Computed values

[r2SCAN] monoclinic Ag2HgGeTe2S2 (space group C2): electronic permittivity by r2SCAN = 10.48
[r2SCAN] monoclinic Sc4ZrV23Ge24 (space group C2): volume = 15 Å³/atom
[HSE06] CdBeSe2 (space group Pna21): computed least direct gap = 2.82 eV, computed band gap with spin-orbit coupling = 2.69 eV
[PBEsol] Zr7Pd16InGa8 (space group Fm-3m): shear modulus = 12 GPa, Young's modulus = 36 GPa
[r2SCAN] monoclinic lithium zinc orthogermanate (Li2ZnGeO4) (space group Pc), (011) surface plane (remark: may be polar): surface energy = 1.0 J/m2
[RPBE] MAX-phase Mn2GaC(10-10) slab: adsorption energy of N by RPBE = 0.33 eV
[r2SCAN] cubic In7GeIrO8 (space group F-43m): density = 7.57 g/cm³, energy above competing phases = -25 meV/atom, cohesive energy = 4.50 eV/atom
[r2SCAN+rVV10] monoclinic RaCaNi (space group P2_1/m): shear modulus = 7 GPa, Young's modulus = 19 GPa
[HSE06+D3] triclinic SiC3P4O12N8H20 (space group P1): computed least direct gap = 4.95 eV, density = 1.85 g/cm³, energy above competing phases = 158 meV/atom
[r2SCAN] ZrAsSe (space group Immm): volume = 21 Å³/atom
[r2SCAN] Sr8HfZr7O24 (space group P-1), (021) surface: surface energy = 1.3 J/m2
[an optimally tuned hybrid with spin-orbit coupling] BaS2 (space group C2/c): computed band gap = 3.8 eV; vs experiment: BaS2 (C2/c): band gap 2.72 eV (nanostructure, diffuse reflectance)
[r2SCAN] cubic Ra2HoBiO6 (space group Fm-3m): density = 9.42 g/cm³, energy above competing phases = -122 meV/atom
[r2SCAN] orthorhombic Ti13O22 (space group Cmce): net moment = 0.0 μB/atom
[r2SCAN] monoclinic PbMg4Ti5O16(11-2) slab (space group Cm) (remark: may be polar): surface energy = 1.1 J/m2
[r2SCAN] triclinic Bi16Ti15SiO56 (space group P-1): net moment = 0.0 μB/atom
[r2SCAN] Mg2AgGa3 (space group Cmcm), (111) surface: surface energy = 0.6 J/m2
[r2SCAN+rVV10] Li2PbI4 (space group Cmmm): volume = 33 Å³/atom
[r2SCAN] ZrNi2Si2 (space group I4/mmm): density = 6.48 g/cm³, energy above competing phases = -43 meV/atom, cohesive energy = 5.70 eV/atom, states at Fermi level = 0.51 per eV per atom
[r2SCAN] Mg5Ir3O12 (space group P-62m): volume = 10 Å³/atom
[RPBE] orthorhombic Pt2Cu7 (space group Fmmm) (remark: +0.61 eV on another face): adsorption energy of O by RPBE = 1.278 eV
[r2SCAN] calcioaravaipaite (Ca2PbAlF9): density = 4.70 g/cm³, energy above competing phases = -6 meV/atom, cohesive energy = 5.18 eV/atom
[r2SCAN] monoclinic Ba2Ag2Te3(10-1) slab (space group C2/m): surface energy = 0.3 J/m2
[r2SCAN+rVV10] orthorhombic ZnZrN2 (space group Pna2_1): volume = 13 Å³/atom